DFT results

ordered Cs0.5K0.5SbS0.5Se1.5 (P1), biaxially strained by -2.25% in the (001) plane by DFT-LDA → atomic volume 31.7 A^3/atom
B1 CdO, biaxially strained by +2.4% in the (001) plane by MS-B86bl → atomic volume 13.9 A^3/atom [measured: unstrained CdO (Fm-3m): volume = 12.94 Å³/atom (diffraction)]
Cd2Sn2AsBiSb2 (C2) by optPBE-vdW → atomic volume 35.6 A^3/atom
ZnIn3BiTe4 (P1) by PET-OMat-S+D3(BJ) (machine-learned potential) → atomic volume 34.1 A^3/atom
Ga3InN3As (P3m1) by r²SCAN+SOC → atomic volume 15.1 A^3/atom
Ta2V3N5 (P-6m2) by r²SCAN+D3(BJ)-ATM → atomic volume 9.4 A^3/atom
Ti6HfAl (P-6m2), biaxially strained by +1% in the (0001) plane by WC → atomic volume 17.4 A^3/atom
Ag3NbS2TeSe (Cm), biaxially strained by -1% in the (001) plane by r2SCAN meta-GGA → atomic volume 28.8 A^3/atom
AgZnAsS4 (I-4) by BEEF-vdW → atomic volume 22.9 A^3/atom
La3In2 (Immm), biaxially strained by -1.2% in the (010) plane by HSEsol+SOC → atomic volume 30.5 A^3/atom
WRuIrCu (Pmmm) by r²SCAN+rVV10 → atomic volume 13.7 A^3/atom
Ti4Bi2Sb5As (Amm2), +2.4% biaxial strain in the (010) plane by PET-OMat-S (machine-learned potential) → atomic volume 22.9 A^3/atom
ordered Mg0.75Zn0.25O (Pmmm), -2% axial strain in the [010] direction by PET-OMAD-S+D3(BJ) (machine-learned potential) → atomic volume 9.2 A^3/atom
SrCaSb (I4/mmm), at a pressure of 2 GPa by r²SCAN+rVV10 → atomic volume 32.4 A^3/atom
ordered PbSe0.5S0.5 (C2/m) by DFT (PBEsol) → atomic volume 27.0 A^3/atom
LaLuNb2O8 (I-4) by HSE06 hybrid DFT → atomic volume 13.0 A^3/atom